| Crystal | Symmetry | System | Functional | Result | measured |
|---|---|---|---|---|---|
| GeSc | Cmcm | (001)-plane biaxial strain: +0.8% | HSE06 hybrid DFT | calculated bandgap 0.00 eV | - |
| Au6SbSn | Fm-3m | - | GGA-PBEsol | ν_H 0.478; aggregate compressional wave velocity V_P 2.965 km s⁻¹; v_t (polycrystal) 0.611 km s⁻¹; Debye temperature from elastic constants 78.34 K | - |
| SbScSe3 | P2_1/m | -2% strain applied along the [100] axis | r2SCAN+D3(BJ) | energy difference ΔE with respect to the unstrained lattice 2.442 meV/atom; uniaxial stress (+ tensile, − compressive) -1.496 GPa | - |
| Ag2Cu2Te4Ti | I-42m | (001)-plane biaxial strain: -0.75% | r2SCAN+rVV10 | volume 25.9 Å³ per atom | - |
| C4GeSi4Sn | I-4 | +0.75% strain applied along the [001] axis | r2SCAN meta-GGA | unit-cell edge length a 7.414 Å; c-axis lattice parameter 4.792 Å; density ρ 4.435 g/cm³; mean nearest-neighbor separation 1.983 Å; minimum first-shell distance around Si 1.917 Å; longest Si bond length in the first coordination shell 1.937 Å | - |
| LaS3TeTl2Y | Pm | - | GGA-PBEsol | aggregate compressional wave velocity V_P 3.015 km s⁻¹; v_t (polycrystal) 1.714 km s⁻¹; Debye temperature from elastic constants 184.8 K | - |
| F4In3LuO4 | P1 | - | r2SCAN meta-GGA | avg. distance from Lu to its 7 NNs 2.239 Å | - |
| CrRh | Pmma | at a pressure of 2 GPa | GGA-PBEsol | volume 12.3 Å³ per atom | - |
| Cd3Zn3S2Te4 | P3m1 | +2.25% shear strain between [1-100] and [0001] | Stillinger-Weber (force field) | energy difference ΔE with respect to the unstrained lattice 1.032 meV/atom; shear stress σ_s 0.532 GPa | - |
| GeMo | P4/nmm | - | GGA-PBEsol | lowest optical-branch frequency at the BZ center (negative for an imaginary mode) 165.7 cm⁻¹; phonon-limited in-plane resistivity ρ_ab at room temperature 16.27 micro-ohm cm; phonon-limited electrical resistivity ρ_c at room temperature 23.33 micro-ohm cm; electron-phonon coupling constant λ 0.202; average distance an electron travels between collisions at room temperature 12.37 nm | - |
| Al3AsInP3 | Pmm2 | (001)-plane biaxial strain: +1.5% | r2SCAN meta-GGA | volume 22.6 Å³ per atom | - |
| F5N2Sb | Immm | - | rVV10 | lowest optical-branch frequency at the BZ center (negative for an imaginary mode) 44.56 cm⁻¹ | - |
| Al2S4Te | C2/m | - | rVV10 | volume 24.0 Å³ per atom | - |
| Be3S5SeZn3 | P3m1 | (0001)-plane biaxial strain: +1% | r2SCAN meta-GGA | volume 17.7 Å³ per atom | - |
| Cu3InPd2 | P-62m | - | DFT-LDA | formation energy per atom -0.17 eV per atom | - |
| MgTe | P4_2/mnm | - | PET-MAD-S 1.6 (machine-learned potential) | volume 35.3 Å³ per atom | MgTe (P63mc): volume = 32.42 Å³/atom (diffraction) |